Computed values

Calculations on SrPtN (P4/mmm) with DFT (r2SCAN) yield a lowest Drude plasma frequency in any crystal direction of 1.81 eV, a plasma frequency maximized over polarization directions of 8.97 eV, an rms Fermi velocity of 8.25 10⁵ m/s, a bulk resistivity times mean free path, ρ0λ of 14.0 10⁻¹⁶ Ω m², a ρλ along the best axis of 5.1 10⁻¹⁶ Ω m² and a ρλ along the worst axis of 114.0 10⁻¹⁶ Ω m².

With DFT (PBEsol), we obtain for BaPdBi (P63/mmc) a ρ(300 K) of 73.1 μΩ cm.

With hybrid DFT (HSE06), we obtain for CsIO3 (R3m) a calculated minimum vertical gap between the valence and conduction bands of 4.11 eV and a calculated electronic band gap Eg with SOC included of 3.92 eV. Experiment gives it a band gap of 4.2 eV (powder).

Calculations on PbInCl3 (R3c) with DFT (r2SCAN) yield a theoretical density of 4.49 g cm⁻³, an E_hull (compound itself excluded from the hull) of 40 meV/atom and a crystal binding energy relative to isolated atoms of 3.02 eV/atom.

Calculations on AsP (P3m1) with r2SCANh yield a magnetic moment of 0.00 Bohr magnetons per atom.

With hybrid DFT (HSE06), we obtain for KNaSb2S4 (P1) a calculated electronic band gap of 2.06 eV.

With HSE06, of the electrons alone, at long wavelengths, we obtain for NaCaBi (P4/nmm) a refractive index n of 2.757 and a Δn of 0.245.

Calculations on PtB (P-3m1) with DFT (PBEsol) yield a theoretical density of 14.99 g cm⁻³ and a density of states at the Fermi level of 0.09 per eV per atom. Measurements on PtB (hexagonal, P63/mmc) find a density of 17.25 g/cm³ (theoretical density from lattice).